Calculated properties

Crystal & Space group & Theory & Result & expt. \\
\hline
NiCl2 & P-3m1 & HSE06+D3 & mean atomic volume 20 Å³/atom & NiCl2 (R-3m): volume 20.31 Å³/atom (diffraction) \\
NiZn$_2$ intermetallic & #63 & r²SCAN & mean atomic volume 12 Å³/atom & - \\
CsK2Ag3P2 & R-3m & r2SCAN+rVV10 & bulk modulus B 31 GPa & - \\
KPdF5 & P212121 & r²SCAN & G-modulus 11 GPa; tensile modulus 29 GPa & - \\